Mg3Nb2O8 [C2/m, no. 12], uniaxial [001] strain of -1.5% by MVS => calculated band gap 5.14 eV
Zn2STe [P3m1], +3% uniaxial strain along [11-20] by DFT (PBEsol) => volume 23.7 Å³/atom
CsGaCdBr6 [P312, no. 149] by MACE-MPA-0 (machine-learned potential) => shear modulus (Hill average) 3.80 GPa, Young's modulus (Hill average) 10.14 GPa, elastic constant C11 25.27 GPa, elastic constant C12 12.66 GPa, elastic constant C13 6.16 GPa, elastic constant C33 8.50 GPa
ordered TiMoSe2.5Te1.5 [P3m1, no. 156], ε_biax = +2% in the (0001) plane by vdW-DF3-opt1 => density of states within about 0.4 eV of the Fermi level 0.397 states/eV per atom, energy relative to the unstrained cell 7.318 meV/atom, mean in-plane stress, positive in tension 2.587 GPa
Sr2CdI6 [P-31m, no. 162], at 4.5 GPa by MACE-MPA-0+D3(BJ) (machine-learned potential) => lowest optical phonon at the zone centre (negative if imaginary) -29.24 cm⁻¹
TiNiSi2 [P4/nmm, no. 129] by PET-OMat-S (machine-learned potential) (remark: without LO-TO splitting) => highest zone-center phonon 384 cm-1
KZn2InSe4 [I222, no. 23] by PBEsol+D3(BJ) => calculated smallest direct gap 1.498 eV
ZnHfS3 [R-3c, no. 167] by HSE06 hybrid DFT => volume 21.0 Å³/atom
FeRh3Al2 [P4/mmm, no. 123], uniaxial [100] strain of -1.5% by SevenNet-l3i5 (machine-learned potential) => energy relative to the unstrained cell 0.722 meV/atom, uniaxial stress, positive in tension -1.208 GPa
La2GaTe [Cmcm, no. 63] by BEEF-vdW => density of states within about 0.2 eV of the Fermi level 0.893 states/eV per atom
Ba2AuIn3 [Cm, no. 8], ε_biax = -1.5% in the (001) plane by optB86b-vdW => density of states within about 0.2 eV of the Fermi level 0.669 states/eV per atom
BaSr2Mg [P4mm] by DFT (PBEsol) => lowest optical phonon at the zone centre (negative if imaginary) 56.96 cm⁻¹, resistivity from phonons at 300 K (in the basal plane) 51.58 μΩ cm, resistivity from phonons at 300 K (along c) 79.48 μΩ cm, electron-phonon coupling constant λ 0.312, electrons' mean free path at 300 K 5.690 nm
SrGaB2S2O4 [P-1, no. 2] by DFT (PBEsol) => bulk modulus 84 GPa
Ti2GeO [R-3m] by PBEsol+DMFT => largest lasting moment of a d shell in the paramagnet 0.254 μB, largest instantaneous moment of a d shell 1.610 μB, mass enhancement of the quasiparticles 1.319
Ca2BeN2 [I4/mmm, no. 139] by PET-OMat-S (machine-learned potential) => volume 14.7 Å³/atom
CaC2N2Se2 [C2/c, no. 15], uniaxial [010] strain of +3.6% by HSE06 hybrid DFT => longest distance from N to its first shell of neighbours 1.171 Å
BaZnGa2Mg [I-4m2, no. 119], using the BaZnGa2Al cell parameters by r2SCAN meta-GGA => resistivity at 300 K 18.1 μΩ cm
Mg3Pb4S7 [R-3m, no. 166] by r2SCAN meta-GGA => formation energy -1.05 eV/atom
Ba2Cu [P-3m1, no. 164] by r2SCAN meta-GGA => resistivity at 300 K 48.6 μΩ cm
Cu5AuIn2 [I4/mmm], on the lattice of Pd5AuIn2 by r2SCAN meta-GGA => density of states within about 0.2 eV of the Fermi level 0.306 states/eV per atom
ScHfV2P2 [I4mm, no. 107] by PET-OMAD-S (machine-learned potential) => lowest optical phonon at the zone centre (negative if imaginary) 141.5 cm⁻¹
LaBr2 [R3m, no. 160], ε_biax = -1.2% in the (0001) plane by r2SCAN+D4 => volume 33.6 Å³/atom [measured: unstrained LaBr2 (P63/mmc): volume 33.71 Å³/atom (diffraction)]
Mn2GaB6 [R-3m] by r2SCAN+rVV10 => formation energy 0.00 eV/atom
ZrNbAs2 [P-6m2, no. 187] by HSE06 hybrid DFT => volume 19.0 Å³/atom
Ga2AlP2As [P3m1] by DSH => calculated smallest direct gap 2.542 eV
Ba2Cu3Ga [Pmm2, no. 25] by r2SCAN+SOC => formation energy -0.09 eV/atom
Pd3In [Pm-3m, no. 221] by MACE-MPA-0 (machine-learned potential) => volume 16.8 Å³/atom
W2Si3C5 [R3m] by r2SCAN meta-GGA => lowest optical phonon at the zone centre (negative if imaginary) 65.31 cm⁻¹
Ni2Al [Fd-3m, no. 227], using the Ni2In cell parameters by SevenNet-0 (machine-learned potential) => lowest optical phonon at the zone centre (negative if imaginary) -73.95 cm⁻¹
BeHg3S2Te2 [R3m] by PET-OMat-S (machine-learned potential) => elastic constant C44 12.56 GPa, Poisson's ratio (Hill average) 0.340, longitudinal speed of sound in a polycrystal 3.014 km/s, transverse speed of sound in a polycrystal 1.483 km/s, elastic Debye temperature 163.0 K
ordered CuIn0.5Ga0.5S2 [I-4, no. 82], +1.5% uniaxial deformation along [110], cell otherwise fixed by PET-OMAD-S (machine-learned potential) => lowest optical phonon at the zone centre (negative if imaginary) 68.72 cm⁻¹
ordered PbSe0.8Te0.2 [R-3m, no. 166] by TASK => calculated smallest direct gap 1.441 eV